Experiment gives undoped HgS (P3121) a band gap of 2.0 eV (red form). According to r2SCAN0, an iron-on-mercury substitution (Fe_{Hg}) in cinnabar (mercury sulfide) in P3_221 (1 out of 12) has a calculated max. energy gap near E_F of 2.908 eV, a calculated highest occupied to lowest unoccupied eigenvalue gap of 2.908 eV, a net spin magnetic moment per cell of 4 μ_B and a maximum site-projected spin moment of 3.591 μ_B.
According to r2SCAN, K3NbO2Se2 in Fmm2 has a mean atomic volume of 29.7 A^3/atom.
At the HSE06 level, the (101) surface of Ta8Mo in I4/mmm (12.3 Å film) (remark: doubtful: it includes the strain energy of another functional's geometry) shows a surface energy of 2.88 J/m^2.
According to SCAN, the (10-10) surface of NaIrS2 in P-3m1 (6.3 Å film) has an ionization energy of 5.11 eV.
According to HSE06, barium zinc oxysulfide in Pca2_1 has a calculated smallest direct gap of 3.064 eV.
According to PBEsol, a (001)-oriented Ti4O5 surface in I4/m (8.3 Å thick film) has a surface energy of 1.05 J/m^2.
According to PBEsol, ordered Al0.5In0.25Ga0.25P0.75Sb0.25 in Amm2 (remark: doubtful) has a total (electronic + ionic) dielectric constant of 12.9.
At the PBEsol level, a film, in (110) orientation, of Ti2FeIn (~8 Å thick, indexed on the ordered crystal's axes) shows an electronic DOS in a window of about ±0.2 eV centered on the Fermi energy of 0.936 states/eV per atom.
According to MS0, the (100) surface of Li2AcBS4 in I-42m (9.5 Å film) (remark: doubtful: it includes the strain energy of another functional's geometry) has a surface energy of 0.74 J/m^2.
As measured, MgMoO4 (C2/m) has a volume of 13.23 Å³/atom (293 K, diffraction). According to HSE06+D3, magnesium molybdate in C2/c has a mean atomic volume of 11.9 A^3/atom.
At the LDA level, a (001)-oriented AuO surface in C2/c (5.1 Å thick film) (remark: doubtful: it includes the strain energy of another functional's geometry) shows a surface energy of 1.24 J/m^2.
At the r2SCAN-L level, Au substituting for In in thortveitite-type In2Ge2O7 in C2/m (1 in 6) shows a calculated highest occupied to lowest unoccupied eigenvalue gap of 0.742 eV.
According to MS0, the (001) surface of TaAsTe in Immm (12.9 Å film) (remark: doubtful) has an electronic DOS in a window of about ±0.2 eV centered on the Fermi energy of 0.620 states/eV per atom.
According to PBEsol+SOC, rhombohedral neodymium oxyfluoride in R-3m has a total magnetic moment per atom of 0.98 μB/atom.
According to optB88-vdW, a (010)-oriented Ba2HgAsSb surface in P2_1/m (9.4 Å thick film) (remark: doubtful: it includes the strain energy of another functional's geometry) has a surface energy of 0.67 J/m^2.
At the PET-MAD-S 1.6 (machine-learned potential) level, a (101)-oriented Ta5RhPt4 surface in P4/mmm (11.1 Å thick film) shows a surface energy of 2.83 J/m^2.
According to HSEsol, the (10-10) surface of Sr2PtIn6 in P-3m1 (5.7 Å film) has an E_vac − E_F of 2.87 eV.
According to LDA, ordered PtSe0.75S0.25 in Pm-3m has an electronic DOS in a window of about ±0.4 eV centered on the Fermi energy of 0.519 states/eV per atom.
Measurements on TeO3 (R-3c) find a band gap of 3.25 eV (VF3-type rhombohedral (phase I, beta-TeO3), powder). At the HSE06 level, TeO3 in R-3c shows a calculated max. energy gap near E_F of 2.932 eV and a calculated highest occupied to lowest unoccupied eigenvalue gap of 2.932 eV.
According to N12, a nanosheet of TaSn3S4Se4 in Pm (number of layers: 1) (remark: doubtful: it includes the strain energy of another functional's geometry) has an E_form of -0.47 eV atom⁻¹.
At the PBEsol level, Cs2HgBr in Cmcm (remark: without LO-TO splitting) shows a highest phonon wavenumber at q = 0 (without LO–TO splitting) of 79 cm⁻¹.
According to TM, a zinc-on-zirconium substitution (Zn_{Zr}) in Co2ZrSi2 in I4/mmm (1 out of 5) has an electronic DOS in a window of about ±0.4 eV centered on the Fermi energy of 0.512 states/eV per atom.
According to PBEsol, Ta2Mo4B3C in Amm2 has an electronic DOS in a window of about ±0.4 eV centered on the Fermi energy of 0.518 states/eV per atom, a G_VRH of 147.4 GPa, a VRH-averaged elastic modulus E of 380.6 GPa, a highest phonon frequency at q = 0 for the cell used in the calculation of 592.9 cm⁻¹, a Voigt-Reuss-Hill Poisson ratio ν_VRH of 0.291 and a polycrystalline longitudinal elastic wave velocity v_l of 6.603 km s⁻¹.
According to HSE06, a (100)-oriented Co2NiAg surface in I4/mmm (3.6 Å thick film) has a total magnetic moment per atom of 1.25 μB/atom.